FeB (Pnma): calculated and measured properties

Volume. Calculations give 7.523 Å³/atom with LDA, 7.807 Å³/atom with MACE-MPA-0 (machine-learned potential), 7.977 Å³/atom with SevenNet-0 (machine-learned potential), 7.969 Å³/atom with PET-OMat-S (machine-learned potential), 7.992 Å³/atom with CHGNet 0.3.0 (machine-learned potential) and 7.733 Å³/atom with PBEsol. Measurements give 8.23 Å³/atom (300 K, diffraction).

Bulk modulus. Calculations give 318 GPa with PBEsol. Experiment gives 248 GPa (powder, X-ray diffraction in a diamond anvil cell to 24 GPa).

Density. Calculations give 7.356 g/cm³ with LDA and 7.156 g/cm³ with PBEsol. In the lab it is 6.75 g/cm³.

Net moment. Calculations give 0.538 μB/atom with LDA (VWN), 0.556 μB/atom with vdW-DF-cx, 0.57 μB/atom with RPBE, 0.582 μB/atom with OFR2, 0.597 μB/atom with TM, 0.58 μB/atom with MS2, 0.555 μB/atom with PBEsol, 0.893 μB/atom with r2SCAN, 0.598 μB/atom with revPBE, 1.062 μB/atom with LAK, 0.562 μB/atom with PBE, 0.53 μB/atom with LDA, 0.553 μB/atom with WC and 0.561 μB/atom with optB88-vdW. In the lab it is 0.56 μB (saturation moment per atom, extrapolated to 0 K) and 0.549 μB (saturation moment per atom, powder, magnetometry).

Young's modulus. Calculations give 377 GPa with PBEsol. In the lab it is 343 GPa (298 K), 588.4 GPa (orthorhombic), 343.23 GPa (293 K) and 600 GPa (orthorhombic).

Formation energy. Calculations give -0.369 eV/atom with PET-OMat-S (machine-learned potential) and -0.452 eV/atom with PBEsol. Experiment gives -71.1 kJ/mol, or -0.368 eV/atom (formation enthalpy, orthorhombic, 298.15 K), -17 kcal/mol, or -0.369 eV/atom (formation enthalpy, 298 K), -72.8 kJ/mol, or -0.377 eV/atom (formation enthalpy, orthorhombic, 298 K) and -71.13 kJ/mol, or -0.3686 eV/atom (formation enthalpy, 298 K).

Band gap. Calculations give 0.00 eV with WC, 0.00 eV with r2SCAN, 0.00 eV with PBEsol, 0.00 eV with LDA, 0.00 eV with optB88-vdW, 0.00 eV with LDA (VWN), 0.00 eV with TM, 0.00 eV with revPBE, 0.00 eV with MS2, 0.00 eV with OFR2, 0.00 eV with LAK, 0.00 eV with PBEsol+DMFT, 0.00 eV with PBE and 0.00 eV with vdW-DF-cx. Experiment gives 0 eV (a metal, no gap).